HSE06+D3 predicts that Ag2TeI6 in P-31m (remark: without LO-TO splitting) has a highest phonon wavenumber at q = 0 (without LO–TO splitting) of 158 cm^-1. DFT-HSE06 predicts that BeRb₂O₂ in Ibam has an aggregate shear-wave velocity VS of 1.757 km s⁻¹ and a Debye temperature derived from elastic moduli of 224.0 K. vdW-DF3-opt1 gives S (elemental sulfur) in Cmcm (remark: without LO-TO splitting) a highest phonon wavenumber at q = 0 (without LO–TO splitting) of 705 cm^-1. Measurements on S (Fddd) find a highest zone-centre phonon of 477 cm⁻¹ (the highest of the modes with A_g symmetry, below 20 K, by vibrational spectroscopy). MS2 predicts that Sr₂KNSe in P4/mmm has a power reflection coefficient at 589 nm of 18.75 %, a real part of the complex refractive index at 589 nm of 2.437, an imaginary part of the refractive index at 589 nm of 0.429, a real part of the complex refractive index at 193 nm of 1.442 and an imaginary part of the refractive index at 193 nm of 1.321. DFT-PBEsol gives PtPdF₆ in R3̄ (remark: without LO-TO splitting) a highest phonon wavenumber at q = 0 (without LO–TO splitting) of 532 cm^-1. r2SCAN+D4 gives In₂CuAgS₄ in I4̄ a formation enthalpy of -0.65 eV atom⁻¹. DFT-r2SCAN gives Ge2SnTeS3 in Cm (remark: doubtful: it relaxed to a cell whose proportions differ from the given one's by over 8%) a Debye temperature derived from elastic moduli of 182.7 K. DFT-HSE06 predicts that SnI₂ (stannous iodide) in R3̄m has a calculated band gap of 2.35 eV. In the lab, SnI2 (C2/m) shows a band gap of 2.4 eV. DFT-HSE06 predicts that ZnBeGeSiAs₄ in I4̄ has a calculated smallest direct gap of 1.828 eV. mBJ predicts that ZrSi₂C₃ in Imm2 (ε_[010] = -1.5%, uniaxial) has a calculated smallest direct gap of 1.243 eV. WC predicts that zinc-blende aluminum monophosphide in F4̄3m has a calculated smallest direct gap of 3.094 eV. Experimentally, it has a smallest direct gap of 3.62 eV. DFT (LDA) predicts that CuTa in Cmmm (cell parameters taken from TaAl) has a calculated band gap of 0.00 eV.